EuAuAs in P6₃/mmc, No. 194 was studied in DFT (PBEsol), where its magnetic moment equals 2.33 μB/atom. In experiments on EuAuAs (P63/mmc), the saturation moment per atom is 2.4 μB (in a saturating field, in the basal plane, 1.7 K, magnetisation isotherm).

Cu₂SiGeAs₂Te₂ in R3m, No. 160 (1:1 superlattice) was studied in PET-OMat-S (machine-learned potential), where its Hill-averaged shear modulus G_H equals 17.62 GPa, its VRH Young's modulus equals 47.97 GPa, its C11 equals 79.45 GPa, its C12 equals 54.53 GPa, its C13 equals 37.67 GPa and its C33 equals 100.0 GPa.

YLuTa₂S₈ in P2/m, No. 10 (1:1 superlattice) was studied in r2SCAN+D3(BJ), where its V/N equals 22.6 A^3/atom.

Within PET-OMat-S (machine-learned potential), Sc₃Ru₂Fe in Cmmm, No. 65 is found to have a bulk elastic modulus of 98 GPa.

Within optB88-vdW, monoclinic NiTi (remark: doubtful: it includes the strain energy of another functional's geometry) is found to have a ΔH_f of -0.44 eV/atom. As measured, NiTi (phase not stated) has a formation enthalpy of -67 kJ/mol, or -0.347 eV/atom (298 K).

Within WC, LaTaFeSn₂ in Cmme, No. 67 (1:1 superlattice) is found to have a DOS within ~0.4 eV of E_F of 0.710 states/eV per atom, a DOS spin polarization near E_F of -7.56 % and a maximum spin magnetic moment on a single atom of 2.695 μB.

Within DFT (PBEsol), Al₂SbAs in Cmmm, No. 65 (1:1 superlattice) is found to have an absorption edge at α = 10 μm⁻¹ of 2.327 eV, a reflectance at 589 nm of 37.24 %, a refractive index at a wavelength of 589 nm of 4.120, an Im(ñ) at 589 nm of 0.210, a refractive index at a wavelength of 193 nm of 0.893 and an Im(ñ) at 193 nm of 2.384.

Y₂InGaC₂O₂ in P3m1, No. 156 (1:1 superlattice) was studied in DFT (PBEsol), where its v_t (polycrystal) equals 3.627 km s⁻¹ and its Debye characteristic temperature from elastic data equals 493.6 K.

FeCoPt2Ni2 in P-6m2 (1 + 1 superlattice) was studied in DFT (PBEsol), where its calculated bandgap energy equals 0.00 eV.

Within rev-vdW-DF2, kotulskite (PdTe) is found to have a calculated bandgap energy of 0.00 eV. Experimentally, it has a band gap of 0 eV (NiAs type, a metal, no gap).

Within r2SCAN meta-GGA, MgZrCo2Ni2 in P-4m2 (2 + 2 superlattice) (remark: doubtful) is found to have a ΔH_f of -0.27 eV/atom.

V₂Cr₂GaSnC₂ in P3̄m1, No. 164 (2:2 superlattice) was studied in PET-OMat-S (machine-learned potential), where its ΔH_f equals -0.25 eV/atom.

Within HSE06 hybrid DFT, Ti₂Ir₂SiGe in P6̄m2, No. 187 is found to have a DOS within ~0.4 eV of E_F of 0.528 states/eV per atom.

WNi₃ in P4/mmm, No. 123 was studied in GAM, where its ΔH_f equals 0.11 eV/atom.

Within RPA@r2SCAN, SrMg2InO in P4/mmm is found to have a ΔH_f of -1.07 eV/atom.

Within r2SCAN meta-GGA, ZnCdGa2O5 in R3m (1 + 1 superlattice) is found to have a V/N of 11.8 A^3/atom.

Hf₂ZrSnS₇Te in Cm, No. 8 (1:1 superlattice) was studied in r2SCAN+D3(BJ), where its calculated bandgap energy equals 0.00 eV.

Within r2SCAN-L, YS₂ in Immm, No. 71 (remark: doubtful: it includes the strain energy of another functional's geometry) is found to have a ΔH_f of -1.94 eV/atom.

Within MACE-MPA-0+D3(BJ) (machine-learned potential), Ge₂InGaBi₂Se₂ in P3m1, No. 156 (1:1 superlattice) is found to have a bulk elastic modulus of 32 GPa.

Within r2SCAN meta-GGA, cubic Laves phase LaAl₂ in Fd3̄m, No. 227 is found to have a V/N of 22.3 A^3/atom.

Within HSE06 hybrid DFT, T-YTaO₄ is found to have an absorption edge at α = 10 μm⁻¹ of 6.409 eV, a reflectance at 589 nm of 11.84 %, a refractive index at a wavelength of 589 nm of 2.049, an Im(ñ) at 589 nm of 0.000, a refractive index at a wavelength of 193 nm of 2.813 and an Im(ñ) at 193 nm of 0.156.

Within WC, Al3Ga3N3P2As in P1 (2 + 2 superlattice) (remark: doubtful: it includes the strain energy of another functional's geometry) is found to have a ΔH_f of -0.59 eV/atom.

Within OFR2, TaSbRh₆ in P4/mmm, No. 123 (2:2 superlattice) (remark: doubtful: it includes the strain energy of another functional's geometry) is found to have a ΔH_f of -0.43 eV/atom.

HfNbPt2Si2 in Pmn21 was studied in GAM, where its calculated bandgap energy equals 0.00 eV.